DFT results

TiSiC2 (space group No. 186), biaxially strained by +3% in the (0001) plane, cell otherwise fixed | PET-OMAD-S (machine-learned potential) | ΔE vs. the undeformed cell: 26.16 meV/atom | mean biaxial stress (tension positive): 11.22 GPa
Li2ClF (space group No. 123), -1.5% strain applied along the [100] axis | HSE06@PBE | calculated band gap: 7.8 eV
PtNi3Al4 (space group No. 123) | PET-MAD-S 1.6 (machine-learned potential) | volume: 12 Å³/atom
Mg2CuO3 (space group No. 71), +0.8% strain applied along the [010] axis | DFT (PBE) | longest Mg–neighbour distance in the first coordination sphere: 2.139 Å | average transverse strain: -0.264 %
VNbSe4 (space group No. 65), ε_biax = -1% in the (001) plane | DFT (PBEsol) | magnetic moment: 0.1 μB per atom
antifluorite Mg2C, -3.6% strain applied along the [001] axis | DFT (PBEsol) | calculated band gap: 0.5 eV
Li2BrCl (space group No. 227) | r2SCAN meta-GGA | energy per atom referenced to the P4/mmm atomic arrangement: -5.532 meV/atom
HfZrTi2O8 (space group No. 21), ε_biax = -1% in the (100) plane | DFT (PBE) (remark: doubtful) | electron effective mass: 0.79 m_e
FeCoPd (space group No. 156), -1% strain applied along the [0001] axis | DFT (PBEsol) | unit cell dimension a: 2.643 Å | c-axis lattice parameter: 6.112 Å | volumetric mass density: 9.935 g/cm^3 | mean nearest-neighbor separation: 2.467 Å | minimum first-shell distance around Fe: 2.394 Å | longest Fe–neighbour distance in the first coordination sphere: 2.643 Å
In2TeSe, free-standing 2D crystal, biaxially strained in plane by +2.25% | r2SCAN meta-GGA (remark: without LO-TO splitting) | highest phonon wavenumber at q = 0 (without LO–TO splitting): 204 cm^-1
anatase (TiO2), ε_biax = -3% in the (110) plane | PET-OMat-S (machine-learned potential) (remark: without LO-TO splitting) | highest phonon wavenumber at q = 0 (without LO–TO splitting): 628 cm^-1; vs lab value: unstrained TiO2 (anatase, I41/amd): highest zone-centre phonon 639 cm⁻¹ (powder, Raman)
In2GaP3 (space group Cm) | DFT (PBE) | volumetric mass density: 4.433 g/cm^3 | mean nearest-neighbor separation: 2.467 Å | unit cell dimension a: 15.25 Å | b-axis lattice constant: 4.093 Å | c-axis lattice parameter: 9.782 Å | ∠(a, c) of the conventional cell: 105.6 °